## BiGaSe3(110) surface (space group P21/m), 13.9 Å film
r²SCAN results
surface energy: 0.22 J/m²

## pyrite PtN2(001) surface, 4.8 Å film
r²SCAN results
remark: doubtful: the cell's symmetry or starting geometry may have kept it from a lower structure
surface energy: -0.31 J/m²

## SiS2 (space group P42/nmc)
rev-vdW-DF2 results
volume: 20.8 Å³ per atom
observed: SiS2 (I-42d): volume = 21.34 Å³/atom (diffraction)

## Sb2OS2(100) surface (space group Cmc21), 3.9 Å film
HSE06 results
mean distance to the nearest neighbour: 2.185 Å
distance between the film's outermost nuclei: 2.233 Å
shortest distance between two atoms: 1.930 Å

## YNi2Sb2(100) surface (space group P4/nmm), 4.4 Å film
HSE06 results
work function: 4.44 eV

## TeS2 (space group C2), Se_S defect, 1 in 16
HSE06+D3(BJ) results
remark: doubtful: it includes the strain energy of another functional's geometry
substitution energy: 0.11 eV

## Y3PSb2 (space group I4/mmm), (110) surface, 11.9 Å film
r²SCAN results
mean distance to the nearest neighbour: 2.890 Å
distance between the film's outermost nuclei: 9.539 Å
shortest distance between two atoms: 2.773 Å

## Sc6Sb3AsSe2 (space group C2/m), neutral Sc vacancy (site 2 of 2), 36-atom cell, from the pure elements
LDA results
remark: doubtful: it includes the strain energy of another functional's geometry
formation energy: 2.78 eV